Simulation summary

When BaH2 (space group Pnma) (+1.2% uniaxial strain along [100]) is calculated with DFT-PBEsol, the volume is 17.6 Å³ per atom. Experimentally, unstrained BaH2 (Pnma) has a volume of 18.54 Å³/atom (diffraction).

When Ta2AgCu3 (space group P3m1) is calculated with EAM (force field), the volume is 14.8 Å³ per atom.

We ran DFT (LDA) on ordered GaAs0.2Sb0.8 (space group P4/mmm, no. 123) and found that its volume is 21.0 Å³ per atom.

When WSSe (space group P-3m1, no. 164) (uniaxial strain ∥ [1-100]: -2.4%) is calculated with PBE+D3(BJ), the volume is 18.3 Å³ per atom.

We ran PET-OMat-S (machine-learned potential) on Ga7Cs (space group R-3m, no. 166) (uniaxial strain ∥ [0001]: +2%) and found that its volume is 24.3 Å³ per atom. Measurements on unstrained Ga7Cs (R-3m) find a volume of 22.97 Å³/atom (diffraction).

When Cd2STe (space group R3m) is calculated with DFT-r2SCAN, the volume is 30.2 Å³ per atom.

We ran non-SCC DFTB (tight binding) on rutile-type SiO2 (uniaxial strain ∥ [110]: +2.4%) and found that its volume is 7.6 Å³ per atom. When unstrained SiO2 (P42/mnm) is measured, the volume is 7.75 Å³/atom (diffraction).

We ran PET-OMAD-S+D3(BJ) (machine-learned potential) on LaNaCs2Cl6 (space group I4/mmm, no. 139) and found that its volume is 31.3 Å³ per atom.

When 51R-SiC (space group R3m) (+1.5% uniaxial strain along [0001]) is calculated with MACE-MPA-0 (machine-learned potential), the volume is 10.7 Å³ per atom. As measured, unstrained SiC (51-layer polytype, R3m) has a volume of 10.34 Å³/atom (diffraction).

We ran DFT (LDA) on Zn4SSeTe2 (space group P3m1) and found that its volume is 24.2 Å³ per atom.

We ran MACE-MPA-0+D3(BJ) (machine-learned potential) on ordered Hf0.5Ti0.5SnS4 (space group C2/m, no. 12) and found that its volume is 21.9 Å³ per atom.

We ran DFT-PBEsol on ordered Zr0.5Ti0.5GeSi (space group F222, no. 22) (biaxial ε∥ = -1.5%, (001) plane) and found that its volume is 15.6 Å³ per atom.

We ran DFT-PBE on D023 MnPd3 (space group I4/mmm) (no spin) and found that its volume is 14.2 Å³ per atom. In the lab, MnPd3 (I4/mmm) shows a volume of 14.83 Å³/atom (diffraction).

We ran WC on Ga2Pt3La (space group P6/mmm, no. 191) (biaxial ε∥ = +1%, (0001) plane) and found that its volume is 18.4 Å³ per atom.

We ran SevenNet-l3i5 (machine-learned potential) on InScSi2O7 (space group C2, no. 5) and found that its volume is 12.1 Å³ per atom.

We ran SevenNet-l3i5 (machine-learned potential) on Th2As2SeS (space group P21/m) (at 3 GPa) and found that its volume is 22.9 Å³ per atom.

We ran DFT-PBEsol on ordered HfSn0.25Ge0.25Si0.5O4 (space group P-4m2, no. 115) (uniaxial strain ∥ [001]: -1.6%) and found that its volume is 11.4 Å³ per atom.

We ran EAM (force field) on PtCo4Fe5 (space group P4/mmm, no. 123) (remark: doubtful: it relaxed to a cell whose proportions differ from the given one's by over 8%) and found that its volume is 11.5 Å³ per atom.

We ran SevenNet-l3i5+D3(BJ) (machine-learned potential) on ordered Na0.25Li1.75O (space group Cm, no. 8) (biaxial ε∥ = +0.5%, (010) plane) and found that its volume is 8.7 Å³ per atom.

When B2 CuY (at a pressure of 4 GPa) is calculated with DFT-PBE, the volume is 20.0 Å³ per atom.

When FeRhNi2 (space group Pmm2) is calculated with MACE-MPA-0 (machine-learned potential), the volume is 12.2 Å³ per atom.

We ran SevenNet-l3i5 (machine-learned potential) on SrSbO3 (space group Pm-3m, no. 221) and found that its volume is 14.9 Å³ per atom.

When Co7Ti4Ge6 (space group Im-3m, no. 229) (at a pressure of 8 GPa) is calculated with DFT (LDA), the volume is 11.9 Å³ per atom.

When Zn3Hg3OTe5 (space group P3m1, no. 156) is calculated with DFT-r2SCAN, the volume is 29.1 Å³ per atom.